DFT results

Compound; Space group; Functional; Volume per atom [Å³ per atom]; experiment
MoHfN2; Pmmn; DFT-r2SCAN; 10.7; -
Tm3As2S; Immm; DFT-r2SCAN; 22.2; -
Ga5Pt3Ba; Cmcm; DFT-r2SCAN; 19.5; -
Pb3SrS4; Pm-3m; r²SCAN+rVV10; 26.4; -
SnCa2O4; P4_122; DFT-HSE06; 14.5; SnCa2O4 (Pbam): volume 13.02 Å³/atom (diffraction)
Sr3P4; Fdd2; DFT-r2SCAN; 26.1; volume 25.90 Å³/atom (diffraction)
Er2C2Te; C2/m; r²SCAN+rVV10; 19.0; -
spinel Rh2CuSe4; -; r²SCAN+rVV10; 19.3; -
Sr2ZnMoO6; I4/m; DFT-r2SCAN; 12.4; volume 12.46 Å³/atom (diffraction)
Sn8Tl8SbP7S32; P1; HSEsol; 25.0; -
MoYN2; C2/m; DFT-r2SCAN; 11.8; -
W2ZrO8; P2_13; DFT-r2SCAN; 17.8; volume 17.44 Å³/atom (diffraction)
MnTe7S8O32; P1; DFT-HSE06; 15.2; -
CuPt5Mg6; P2/m; DFT-r2SCAN; 15.4; -
RbCO; I4/mmm; DFT-r2SCAN; 18.5; -
FeVSi; P-62m; DFT-r2SCAN; 12.2; -